ordered BaSe0.5Te0.5 [Pmmn]
functional: HSE06
calculated band gap: 2.41 eV

Sb3Se4 [C2/m], ultrathin sheet, 1L
functional: rev-vdW-DF2
remark: doubtful: it relaxed to a cell whose proportions differ from the given one's by over 8%
calculated band gap: 0.00 eV

Au-In-Bi compound AuIn8Bi2 [C2/m], (1 0 0) face, 8.5 Å slab
functional: r2SCAN
calculated band gap: 0.00 eV

EuRh2Ge2 [I4/mmm]
functional: r2SCAN
calculated band gap: 0.00 eV

Al4SeS5 [Cm]
functional: LMBJ
calculated band gap: 3.24 eV

Ta2Co2AlSb (tantalum cobalt aluminum antimonide) [I-42d], (1 1 0) face, 10.2 Å slab
functional: HSE06
calculated band gap: 0.18 eV

ordered Mg0.25Zn0.75Te(11-20) [P3m1], 4.3 Å slab
functional: HSE06
calculated band gap: 3.60 eV
experiment: bulk Mg0.25Zn0.75Te (alloy, F-43m): band gap = 2.4 eV (UV-vis-NIR transmittance)

SrTe [P63/mmc]
functional: M08-HX
calculated band gap: 4.71 eV
experiment: SrTe (Fm-3m): smallest direct gap = 3.6 eV (optical spectroscopy)

TaNbMoP3 (tantalum niobium molybdenum phosphide) [Amm2], (0 1 0) face, 8.1 Å slab
functional: r2SCAN
calculated band gap: 0.00 eV

BaCuSeF(1 0 0) [P4/nmm], 4.2 Å slab
functional: PBEsol
calculated band gap: 0.97 eV
experiment: bulk BaCuSeF (P4/nmm): band gap = 3.0 eV (optical measurement)

BaSrMgHgN [Pmmm]
functional: PBEsol
calculated band gap: 0.00 eV

Mg-Ag compound MgAg3 [P63/mmc], (0001) face, 9.5 Å slab
functional: PBEsol
calculated band gap: 0.00 eV

La-Ir-Sn compound LaIrSn3, (100)-oriented slab, with a thickness of about 10 Å, orientation given in the ordered crystal's own axes
functional: HSE06
calculated band gap: 0.00 eV

Ti6Sn2O [P-3m1], (0001) surface, 9.4 Å film
functional: r2SCAN
calculated band gap: 0.00 eV

Fe-Ni compound Fe3Ni2 [Pmna], (0 0 1) face, 11.3 Å slab
functional: BEEF-vdW
calculated band gap: 0.00 eV

FePt2 [I4/mmm]
functional: HSE12s
calculated band gap: 0.00 eV

BaAuZnIn [R3m], (11-20) surface, 6.8 Å film
functional: LDA
calculated band gap: 0.00 eV

GaAl2P3 (gallium aluminum phosphide) [P31m], (10-10) face, 17.3 Å slab
functional: r2SCAN
calculated band gap: 2.01 eV

MgAgCl3 [R-3]
functional: r2SCAN
calculated band gap: 3.62 eV

W-Ni compound W4Ni3 [Cm], (0 1 0) face, 6.6 Å slab
functional: PBEsol
calculated band gap: 0.00 eV

Eu-Ca-Sn-Pb compound EuCa2SnPb3 [C2/c]
functional: HSE06
calculated band gap: 0.00 eV

Mg2Sc6O (magnesium scandium oxide) [Fm-3m], (1 1 1) face, 5.2 Å slab
functional: HSE06
calculated band gap: 0.00 eV

Sr2Au [Pnnm]
functional: PBEsol
calculated band gap: 0.00 eV

Cu2ZnSiSSe3 [Cm], (010) surface, 11.5 Å film
functional: r2SCAN
calculated band gap: 1.51 eV

Mg2Cd3Te5 [Imm2], (100) surface, 4.6 Å film
functional: HSE06
calculated band gap: 3.11 eV
experiment: Cd0.6Mg0.4Te (alloy, F-43m): band gap = 2.35 eV (film, 5 K)

CsMgTlCl6 (cesium magnesium thallium chloride) [P312], (11-20) face, 9.9 Å slab
functional: HSE06
calculated band gap: 3.18 eV

GeSi2(1 0 0) [I41/amd], hydrogen-terminated film, 7.8 Å thick
functional: HSE06
calculated band gap: 1.81 eV

SrSbO2Cl(0 1 0) [P21/m], 8.3 Å slab
functional: HSEsol
calculated band gap: 4.17 eV

Zr4SnPN2(11-20) [P-6m2], 8.3 Å slab
functional: r²SCAN+rVV10
calculated band gap: 0.00 eV

half-Heusler ZrPdGe(1 1 0) [F-43m], 6.5 Å slab
functional: HISS
calculated band gap: 0.00 eV

Ti5Ru6As (titanium ruthenium arsenide) [Immm], (0 0 1) face, 6.4 Å slab
functional: BEEF-vdW
calculated band gap: 0.00 eV

In4SbSe3 [I4/mmm], (100) surface, 11.8 Å film
functional: HSE06
calculated band gap: 0.00 eV